{"compound": "VRu2Si", "space_group": "#225", "system": "at 5 GPa", "method": "LAK", "remark": "not the ground state", "calculated band gap Eg [eV]": 0.00}
{"compound": "In4P3Sb", "space_group": "I-42m", "method": "GFN1-xTB (tight binding)", "lowest q = 0 optical phonon frequency ν_opt (minus sign if imaginary) [cm⁻¹]": 26.32}
{"compound": "LuAuOSe", "space_group": "Cmme", "method": "HSE06", "heat of formation [eV atom⁻¹]": -1.95}
{"compound": "AgCu", "space_group": "#194", "method": "r2SCAN", "heat of formation [eV atom⁻¹]": 0.36}
{"compound": "Ni2CuIn", "space_group": "#123", "method": "SevenNet-0 (machine-learned potential)", "heat of formation [eV atom⁻¹]": -0.06}
{"compound": "Sc3Co", "space_group": "#194", "method": "PBEsol+SOC", "calculated band gap Eg [eV]": 0.00}
{"compound": "Cu3SbS4", "space_group": "#215", "method": "optB88-vdW", "density of states N(E) averaged over approximately EF ± 0.2 eV [states/eV per atom]": 0.430, "isotropic shear modulus μ (Hill approximation) [GPa]": 18.04, "Hill-averaged Young's modulus [GPa]": 49.69, "c11 [GPa]": 86.17, "c12 [GPa]": 58.13, "c44 [GPa]": 21.35}
{"compound": "InAgCu2Sn8", "space_group": "#139", "method": "MACE-MPA-0 (machine-learned potential)", "remark": "without LO-TO splitting", "top zone-centre optical mode [cm⁻¹]": 126}
{"compound": "BaAg2HfSe3S", "space_group": "P1", "method": "PBEsol", "mean S–neighbor distance (2 nearest neighbors) [angstrom]": 2.398}
{"compound": "V3SnN", "space_group": "#221", "method": "PET-MAD-S 1.6 (machine-learned potential)", "lowest q = 0 optical phonon frequency ν_opt (minus sign if imaginary) [cm⁻¹]": 150.8}
{"compound": "Cs2B2ZrO6", "space_group": "#166", "method": "MACE-MPA-0 (machine-learned potential)", "heat of formation [eV atom⁻¹]": -2.72}
{"compound": "ordered Si0.5Ge0.1Sn0.4", "space_group": "#119", "system": "at 2 GPa", "method": "HSE06", "lowest q = 0 optical phonon frequency ν_opt (minus sign if imaginary) [cm⁻¹]": 59.76}
{"compound": "MoO3-II", "system": "+4.5% isotropic strain within the (001) plane", "method": "rVV10", "remark": "without LO-TO splitting", "top zone-centre optical mode [cm⁻¹]": 982, "lab value": "unstrained MoO3 (Pnma): highest zone-centre phonon = 996 cm⁻¹ (298 K, b_u Mo-O stretch, infrared)"}
{"compound": "tetragonal ZnP2", "system": "+3% shear, axes [001] and [100]", "method": "DD-r2SCANH", "calculated band gap Eg [eV]": 2.22, "lab value": "unstrained ZnP2 (P43212): band gap = 2.1 eV (single crystal, indirect gap)"}
{"compound": "Ga4Al2BAs7", "space_group": "#160", "method": "r2SCAN", "heat of formation [eV atom⁻¹]": -0.36}
{"compound": "Cd2Pb3S2Te3", "space_group": "#160", "method": "r2SCAN", "remark": "doubtful: the gap is so narrow that the bands may be inverted", "effective mass of electrons [mₑ]": 0.66}
{"compound": "ordered MgAs0.5P3.5", "space_group": "#1", "method": "PBEsol", "isotropic shear modulus μ (Hill approximation) [GPa]": 35.30, "Hill-averaged Young's modulus [GPa]": 88.44, "maximum phonon frequency at Γ (simulation cell) [cm⁻¹]": 470.5, "MgP4–MgAs4 mixing energy (P21/c endmembers as reference) [meV atom⁻¹]": 10.58, "νH": 0.253, "longitudinal sound velocity vl (polycrystalline) [km/s]": 6.110}
{"compound": "MgTi2Zr", "space_group": "#99", "method": "PBEsol", "density of states N(E) averaged over approximately EF ± 0.2 eV [states/eV per atom]": 0.818, "isotropic shear modulus μ (Hill approximation) [GPa]": 41.52, "Hill-averaged Young's modulus [GPa]": 106.5, "c11 [GPa]": 164.6, "c12 [GPa]": 29.08, "c13 [GPa]": 58.64}
{"compound": "ZnTa2O6", "space_group": "Imm2", "method": "HSE06", "calculated direct gap Eg,dir [eV]": 4.533, "lab value": "ZnTa2O6 (Pbcn): band gap = 4.36 eV"}
{"compound": "K2AuBr2Cl2", "space_group": "#65", "system": "-1.5% isotropic strain within the (001) plane", "method": "HSE06", "lowest q = 0 optical phonon frequency ν_opt (minus sign if imaginary) [cm⁻¹]": 44.34}
{"compound": "Fe5NiGa2", "space_group": "#139", "method": "r2SCAN", "density [g cm⁻³]": 8.270, "mean distance to the closest neighbouring atom [angstrom]": 2.521, "lattice parameter a [angstrom]": 5.041, "lattice parameter c [angstrom]": 7.544, "mean Fe–neighbor distance (12 nearest neighbors) [angstrom]": 2.570, "mean Ni–neighbor distance (12 nearest neighbors) [angstrom]": 2.570}
{"compound": "CsKTe", "space_group": "F-43m", "method": "HSE06", "density [g cm⁻³]": 3.096, "mean distance to the closest neighbouring atom [angstrom]": 3.737, "lattice parameter a [angstrom]": 8.630, "average distance from the Te site to its 8 nearest neighbors [angstrom]": 3.737}
{"compound": "Sn2HfGeAs4", "space_group": "Cm", "method": "HSE06", "calculated band gap Eg [eV]": 0.74}
{"compound": "CuAuSn", "space_group": "#139", "method": "LDA", "heat of formation [eV atom⁻¹]": -0.08}